Simulation summary

crystal, space group, case, functional, remark, result, experiment
LaInSe2, #4, -, AM05, -, wavenumber of the lowest-lying optical phonon at the Brillouin zone centre (negative if imaginary) 27.85 1/cm, -
CsAlS2, #15, uniaxial [010] strain of +2.4%, r2SCAN, -, wavenumber of the lowest-lying optical phonon at the Brillouin zone centre (negative if imaginary) 38.52 1/cm; mean electronic dielectric constant ε∞ 3.223; direction-averaged n(0) 1.795, -
GaAl4P5, #82, +0.8% (001) biaxial strain, PBEsol, -, wavenumber of the lowest-lying optical phonon at the Brillouin zone centre (negative if imaginary) 131.9 1/cm; average κL at 300 K 35.49 W m-1 K-1; basal-plane (⊥ c) lattice thermal conductivity at T = 300 K 36.06 W m-1 K-1; lattice thermal conductivity in the c direction at 300 K 34.33 W m-1 K-1; average κL at 300 K (isotopically pure) 36.18 W m-1 K-1, -
CsRbS, R-3m, -, PBEsol, -, wavenumber of the lowest-lying optical phonon at the Brillouin zone centre (negative if imaginary) 42.58 1/cm, -
CsIrTe2, #166, uniaxial [0001] strain of +2.25%, r²SCAN+D3(BJ)-ATM, -, wavenumber of the lowest-lying optical phonon at the Brillouin zone centre (negative if imaginary) 47.83 1/cm, -
CaHOI, #186, pressure: 1.5 GPa, PBEsol, -, wavenumber of the lowest-lying optical phonon at the Brillouin zone centre (negative if imaginary) 40.09 1/cm; mean electronic dielectric constant ε∞ 4.021; direction-averaged n(0) 2.005; birefringence (ne − no) -0.050, -
In5P4Sb, #8, uniaxial [100] strain of +2%, r2SCAN, -, wavenumber of the lowest-lying optical phonon at the Brillouin zone centre (negative if imaginary) 44.67 1/cm, -
Ga7N2P2As3, R3m, +1.5% biaxial strain in the (0001) plane, PET-OMat-S (machine-learned potential), -, wavenumber of the lowest-lying optical phonon at the Brillouin zone centre (negative if imaginary) 36.52 1/cm, -
KNaNb2O6, #6, -, PBEsol, -, wavenumber of the lowest-lying optical phonon at the Brillouin zone centre (negative if imaginary) 19.93 1/cm; mean electronic dielectric constant ε∞ 5.465; direction-averaged n(0) 2.338, "KNaNb2O6 (alloy, Amm2): electronic permittivity = 4.8 (99% dense, 295 K, oscillator fit to infrared reflectivity and THz spectra); Na0.5K0.5NbO3 (alloy, Amm2): refractive index = 2.247 (film, at 670 nm, in the basal plane, 298 K, waveguide refractometry)"
NaKAuAs, #40, -, HSE06, -, wavenumber of the lowest-lying optical phonon at the Brillouin zone centre (negative if imaginary) 47.07 1/cm, -
LaScNi2Ga2, P-3m1, -, MACE-MPA-0 (machine-learned potential), -, wavenumber of the lowest-lying optical phonon at the Brillouin zone centre (negative if imaginary) 64.02 1/cm, -
YbNi2Si2, #139, -0.75% (100) biaxial strain, PBEsol, -, wavenumber of the lowest-lying optical phonon at the Brillouin zone centre (negative if imaginary) 133.8 1/cm, -
CdZn3STe3, R3m, -, PBEsol+U+SOC, -, wavenumber of the lowest-lying optical phonon at the Brillouin zone centre (negative if imaginary) 46.41 1/cm, -
Y2SiS, R-3m, -, HSEsol, -, wavenumber of the lowest-lying optical phonon at the Brillouin zone centre (negative if imaginary) 138.2 1/cm, -
YNb2Ge2, #139, -, HSE12s, -, wavenumber of the lowest-lying optical phonon at the Brillouin zone centre (negative if imaginary) 142.1 1/cm, -
BaNiO3, #186, -, PBEsol, -, wavenumber of the lowest-lying optical phonon at the Brillouin zone centre (negative if imaginary) 40.78 1/cm, -
HfAu4, #87, -, BEEF-vdW, -, wavenumber of the lowest-lying optical phonon at the Brillouin zone centre (negative if imaginary) 67.90 1/cm, -
Pd5Al3, Cmmm, -, PBEsol, -, wavenumber of the lowest-lying optical phonon at the Brillouin zone centre (negative if imaginary) 79.10 1/cm; λe-ph 0.326; average distance an electron travels between collisions at 300 K 10.53 nm, -
CdBe3Se3Te, #160, -, r2SCAN, -, wavenumber of the lowest-lying optical phonon at the Brillouin zone centre (negative if imaginary) 77.00 1/cm, -
InVO4, #63, +1.5% (100) biaxial strain, PBEsol, -, wavenumber of the lowest-lying optical phonon at the Brillouin zone centre (negative if imaginary) 103.5 1/cm; mean electronic dielectric constant ε∞ 4.135; direction-averaged n(0) 2.033, -
W3Te4, #176, at the lattice parameters of Nb3Te4, r2SCAN, -, wavenumber of the lowest-lying optical phonon at the Brillouin zone centre (negative if imaginary) 33.58 1/cm, -
InGa2B2Sb5, #160, -, r2SCAN, -, wavenumber of the lowest-lying optical phonon at the Brillouin zone centre (negative if imaginary) 31.49 1/cm, -
Ca3Zn, Pm-3m, on the lattice of Ca3Mg, HSE06, doubtful, wavenumber of the lowest-lying optical phonon at the Brillouin zone centre (negative if imaginary) 27.82 1/cm, -
Cd5ZnSe6, #156, -, r2SCAN, -, wavenumber of the lowest-lying optical phonon at the Brillouin zone centre (negative if imaginary) 21.59 1/cm; average κL at 300 K 4.703 W m-1 K-1; basal-plane (⊥ c) lattice thermal conductivity at T = 300 K 4.691 W m-1 K-1; average κL at 300 K (isotopically pure) 4.791 W m-1 K-1, -